First-principles data

r²SCAN run on L21 GdCu2In finished: volume per atom = 18.3 Å^3/atom; vs experiment: volume = 18.31 Å³/atom (diffraction)
r²SCAN+rVV10 run on Ca3ZnO4 in No. 123 finished: volume per atom = 12.7 Å^3/atom
r²SCAN run on Sr2PdO3 in No. 71 finished: volume per atom = 15.1 Å^3/atom; vs experiment: volume = 15.10 Å³/atom (diffraction)
r²SCAN run on YCuS2 in No. 194 finished: volume per atom = 25.5 Å^3/atom; vs experiment: YCuS2 (Pnma): volume = 21.06 Å³/atom (diffraction)
r²SCAN+rVV10 run on ordered CdTe0.2S0.8 in No. 82 finished: volume per atom = 26.7 Å^3/atom
r²SCAN run on Y2FeC2 in No. 12, nonmagnetic calculation finished: volume per atom = 15.5 Å^3/atom
HSE run on CuInSeS in No. 9 finished: volume per atom = 23.1 Å^3/atom
r²SCAN run on Sc4MgIn3 in No. 139 finished: volume per atom = 22.4 Å^3/atom